Simulation summary

| formula | space group | system | method | remark | result | expt. |
|---|---|---|---|---|---|---|
| Ba$_2$F$_2$BrCl | #99 | Se$_{\mathrm{Cl}}$ center, 1 in 4 | PBEsol | doubtful | largest on-site spin moment 0.340 Bohr magnetons | - |
| CrCoS$_2$Br$_2$ | - | isolated sheet | PBEsol | - | largest on-site spin moment 2.792 Bohr magnetons | - |
| wurtzite ZnO | - | N$_{\mathrm{O}}$ center, 12.5% N | r2SCAN | - | largest on-site spin moment 0.384 Bohr magnetons | - |
| Li5TaO5 | C2/m | F substituting for O (site 2 of 3), 10% F | PBEsol | - | largest on-site spin moment 0.348 Bohr magnetons | - |
| Ga$_3$V$_3$N$_8$ | #6 | Si$_{\mathrm{N}}$ center (site 3 of 8), 1 in 16 | PBEsol | doubtful | largest on-site spin moment 0.953 Bohr magnetons | - |
| WVS₂Se₂ | P3m1 | - | HSE06 | - | largest on-site spin moment 1.195 Bohr magnetons | - |
| TiSi$_2$O$_6$ | #21 | Sb$_{\mathrm{Si}}$ center, 25% Sb | RPBE | - | largest on-site spin moment 0.108 Bohr magnetons | - |
| Ti$_2$MnB$_6$ | #166 | - | HSEsol | - | largest on-site spin moment 3.428 Bohr magnetons | - |
| CdI2-type MnI$_2$ | - | isolated sheet, 2 layers | rev-vdW-DF2 | not the ground state | largest on-site spin moment 4.340 Bohr magnetons | - |
| NaMnF$_4$ | #14 | - | PBEsol+U | - | largest on-site spin moment 3.781 Bohr magnetons | ordered moment = 3.5 μB (for Mn, 4 K, neutron powder diffraction) |
| perovskite MgCNi$_3$ | - | - | PBE | - | largest on-site spin moment 0.000 Bohr magnetons | - |
| AuCrO$_2$ | #12 | - | PBEsol+U | - | largest on-site spin moment 2.951 Bohr magnetons | - |
| Ca$_2$Mn$_3$O$_8$ | #12 | - | TPSS | - | largest on-site spin moment 2.766 Bohr magnetons | ordered moment = 2.5 μB (for Mn, give or take 0.2, the larger of two Mn sites' moments, at 4 K, by neutron diffraction, on a powder) |
| EuIn2Bi2 | P-3m1 | - | PBEsol | - | largest on-site spin moment 6.889 Bohr magnetons | - |
| LiH$_2$N | #5 | neutral V$_{\mathrm{H}}$ center (site 1 of 2), 32-atom cell | PBE | doubtful | largest on-site spin moment 0.559 Bohr magnetons | - |
| CrTaO$_4$ | #109 | (110) surface, 9.3 Å film | PBEsol | - | largest on-site spin moment 2.269 Bohr magnetons | - |
| GdYGe$_2$ | #38 | (010) surface, 4.3 Å film | LDA+U | - | largest on-site spin moment 7.051 Bohr magnetons | - |
| 2H-AlN | - | C$_{\mathrm{N}}$ center, 1 in 18 | PBEsol | - | largest on-site spin moment 0.326 Bohr magnetons | - |
| CrCl3 | - | sheet | r2SCAN | - | largest on-site spin moment 2.784 Bohr magnetons | - |
| ordered Sn$_{0.5}$Ge$_{0.5}$CrTe$_3$ | - | isolated sheet | LDA | - | largest on-site spin moment 2.701 Bohr magnetons | - |
| Sn3N4 | P31c | Ga substituting for Sn (site 1 of 2), 1 in 12 | PBEsol | - | largest on-site spin moment 0.219 Bohr magnetons | - |
| Rb2PbCl6 | Fm-3m | neutral Rb vacancy, 36-atom cell | PBEsol | - | largest on-site spin moment 0.033 Bohr magnetons | - |
| ordered CrTa$_{0.5}$Nb$_{0.5}$O$_4$ | #21 | - | PBE | - | largest on-site spin moment 2.783 Bohr magnetons; formation energy referenced to the I$\bar{4}$m2 phases of CrNbO$_4$ and CrTaO$_4$ 0.504 meV/atom | - |
| NaH$_6$TeO$_6$F | #146 | neutral V$_{\mathrm{H}}$ center (site 1 of 2), 30-atom cell | PBE | doubtful | largest on-site spin moment 0.422 Bohr magnetons | - |
| NaInSe$_2$ | #166 | Ti$_{\mathrm{In}}$ center, 14.3% Ti | WC | - | largest on-site spin moment 0.553 Bohr magnetons | - |
| TiVO$_4$ | #113 | (100) surface, 6.8 Å film | r2SCAN | - | largest on-site spin moment 1.555 Bohr magnetons | - |
| W3MoO12 | P4 | V substituting for W (site 1 of 3), 1 in 6 | r2SCAN | - | largest on-site spin moment 0.179 Bohr magnetons | - |
| TiVO$_3$ | #161 | - | PBEsol | not the ground state; doubtful: the moment doesn't fit the electron count, so bands are partly filled on this k-mesh | largest on-site spin moment 1.266 Bohr magnetons | - |
| Rb$_2$MnS$_2$ | #72 | - | r2SCAN | - | largest on-site spin moment 4.353 Bohr magnetons | - |
| BaSi$_6$N$_8$O | #44 | neutral V$_{\mathrm{Si}}$ center (next to 3 N and 1 O), 32-atom cell | PBEsol | doubtful: two programs disagree under PBEsol | largest on-site spin moment 0.571 Bohr magnetons | - |
| MnNiCl$_4$ | - | isolated sheet | PBE | - | largest on-site spin moment 4.616 Bohr magnetons | - |
| W2NbVO8 | Cmm2 | - | PBE | doubtful | largest on-site spin moment 1.022 Bohr magnetons | - |